First-principles data

r²SCAN gives In3 Mg7 Si1 (space group No. 187) a volume per atom of 22.4 Å³ per atom.

r²SCAN predicts that Ag3 Be1 Cu1 S1 Se7 Si2 Zn1 (space group No. 1) has a volume per atom of 22.0 Å³ per atom.

rev-vdW-DF2 gives As1 Ba1 Bi1 F5 Pb1 Tl1 (space group No. 156) a volume per atom of 22.4 Å³ per atom.

HSE06 predicts that Mg12SeS22 (space group P-3) has a volume per atom of 19.2 Å³ per atom.

r2SCANh predicts that Sr2Si(CN2)4 (space group I-42m) has a volume per atom of 14.1 Å³ per atom.

r2SCAN+rVV10 gives Mg1 Pb3 S4 (space group No. 139) a volume per atom of 24.4 Å³ per atom.

r2SCAN+rVV10 gives Ag1 La1 Se2 (space group No. 113) a volume per atom of 27.5 Å³ per atom.

r²SCAN predicts that Al1 Li4 Zn3 (space group No. 115) has a volume per atom of 14.5 Å³ per atom.

r2SCANh predicts that Ga2 Pd1 Te4 (space group No. 87) has a volume per atom of 30.0 Å³ per atom.

r2SCAN+U predicts that Ca1 Cr1 O7 P2 (space group No. 2) has a volume per atom of 11.9 Å³ per atom. When Ca1 Cr1 O7 P2 (P-1) is measured, the volume is 11.85 Å³/atom (diffraction).

r2SCAN+U gives Bi1 O12 Sm1 V2 W2 (space group No. 4) a volume per atom of 12.2 Å³ per atom.

r2SCAN+rVV10 predicts that As7 Cs2 Tl1 (space group No. 19) has a volume per atom of 33.2 Å³ per atom.

r2SCAN+rVV10 predicts that AgIn5Te8 (space group P-42m) has a volume per atom of 35.0 Å³ per atom.

r2SCAN+U predicts that Fe3 O5 (space group No. 15) has a volume per atom of 10.3 Å³ per atom.

r2SCAN+rVV10 gives bismuth oxytelluride (space group No. 139) a volume per atom of 20.0 Å³ per atom.

r²SCAN gives Ag3 Cl2 S2 Y1 (space group No. 166) a volume per atom of 21.3 Å³ per atom.

SCAN predicts that vanadium(II) oxide (space group No. 2) has a volume per atom of 11.1 Å³ per atom. In the lab, VO (Fm-3m) shows a volume of 8.57 Å³/atom (diffraction).

r2SCAN+rVV10 predicts that strontiofluorite (strontium difluoride) has a volume per atom of 16.0 Å³ per atom. When SrF2 (Fm-3m) is measured, the volume is 15.54 Å³/atom (diffraction).

r²SCAN predicts that Sc2MgNi (space group F-43m) has a volume per atom of 18.0 Å³ per atom.

HSE06 predicts that In2 Lu4 O9 (space group No. 15) has a volume per atom of 13.8 Å³ per atom.

r²SCAN predicts that Ca1 Pd5 (space group No. 191) has a volume per atom of 17.9 Å³ per atom. In experiments on it, the volume is 16.15 Å³/atom (diffraction).

r2SCAN+rVV10 gives silver pertechnetate (space group No. 141) a volume per atom of 15.0 Å³ per atom. Experimentally, AgTcO4 (I41/a) has a volume of 13.84 Å³/atom (100 K, diffraction).

r²SCAN gives Zr2CuZn (space group Fm-3m) a volume per atom of 17.9 Å³ per atom.

r²SCAN predicts that P8 Pb1 Zn1 (space group No. 129) has a volume per atom of 22.5 Å³ per atom.

r²SCAN gives B2 Ni1 Ru1 Ta1 (space group No. 44) a volume per atom of 10.3 Å³ per atom.

r²SCAN predicts that Al1 B8 Li1 Y2 (space group No. 38) has a volume per atom of 10.1 Å³ per atom.

r²SCAN gives Ga24 N26 O4 Zn7 (space group No. 44) a volume per atom of 12.8 Å³ per atom.

r2SCAN+D4 predicts that LuIr3Te2 (space group P-3m1) has a volume per atom of 20.4 Å³ per atom.

r²SCAN gives O19 Re6 Sr4 (space group No. 197) a volume per atom of 13.5 Å³ per atom.

r²SCAN predicts that H1 Ni4 Ti1 (space group No. 83) has a volume per atom of 9.7 Å³ per atom.

r2SCAN+rVV10 predicts that Au1 Ga1 Te4 Zn2 (space group No. 121) has a volume per atom of 28.8 Å³ per atom.

r²SCAN gives PtGeO4 (space group I41md) a volume per atom of 10.1 Å³ per atom.